Simulation summary

tetragonal Ni6PtCo (#123) by PBEsol -> magnetic moment 0.7 μ_B/atom
tetragonal Mg2Co3Fe3C2 (#99), uniaxial ε_[110] = +1%, ε⊥ = 0 by LDA -> magnetic moment 0.5 μ_B/atom
rhombohedral CuGaInO4 (#160), uniaxial strain ε = +1% along [0001] by PW91 -> magnetic moment 0.1 μ_B/atom
monoclinic Mn2OS (#11), -2.4% (100) biaxial strain by mBJ -> magnetic moment 0.0 μ_B/atom
CoCuAl2 (P4/mmm), at 2.5 GPa by PW91 -> magnetic moment 0.1 μ_B/atom
trigonal VMo2WS8 (#156), +3% (0001) biaxial strain by r2SCAN -> magnetic moment 0.1 μ_B/atom
CoCu3 (Fm-3m) by PBE -> magnetic moment 0.4 μ_B/atom
monoclinic FeNi (#12), uniaxial strain ε = +0.8% along [001] by WC -> magnetic moment 1.6 μ_B/atom; vs observed: unstrained Fe0.5Ni0.5 (alloy, Fm-3m): saturation moment per atom = 1.65 μB (magnetisation)
rhombohedral ErLiSe2 (#166), biaxially strained by +2.4% in the (0001) plane, cell otherwise fixed by PBE+U -> magnetic moment 0.8 μ_B/atom
tetragonal Fe (iron) (#139), uniaxial strain ε = +1.6% along [100] by LDA -> magnetic moment 0.0 μ_B/atom; vs observed: Fe (bct, I4/mmm): saturation moment per atom = 2.2 μB (40 K, 0.8 nm film on MgO(001), Au capped, polarised neutron reflection)
YMn2Ge2C (P4/mmm), spins alternating (110) planes by r2SCAN -> magnetic moment 0.0 μ_B/atom
monoclinic V2In2O3S3 (#5), FM ordering by LDA -> magnetic moment 0.4 μ_B/atom
cubic In2SmLu (#225) by PBE (remark: not the ground state) -> magnetic moment 1.5 μ_B/atom
corundum V2O3 (R-3c), +1.2% uniaxial strain along [0001] by r2SCAN+rVV10 -> magnetic moment 0.5 μ_B/atom
Ba3CoSb2O9 (P63/mmc) by PBE+U -> magnetic moment 0.2 μ_B/atom; vs observed: saturation moment per atom = 0.1287 μB (single crystal, in a saturating field, in the basal plane, 1.3 K, pulsed-field magnetization above the 31.9 T saturation field)
orthorhombic MoGeO4 (#65) by PBE -> magnetic moment 0.0 μ_B/atom